Crystal  Symmetry  Functional  Remark  Heat of formation [eV/atom]  lab value
AgCu  Pm-3m  r2SCAN  -  0.14  -
La$_{5}$LiS$_{8}$  No. 82  vdW-DF-cx  doubtful: it includes the strain energy of another functional's geometry  -2.28  -
tetragonal strontium titanium oxide  No. 140  MACE-MPA-0 (machine-learned potential)  -  -3.30  SrTiO3 (Pm-3m): formation enthalpy -1671 kJ/mol (298 K, Kubaschewski's thermochemical tables)
Au$_{2}$GeS$_{4}$Zn  No. 121  PET-MAD-S 1.6 (machine-learned potential)  -  -0.31  -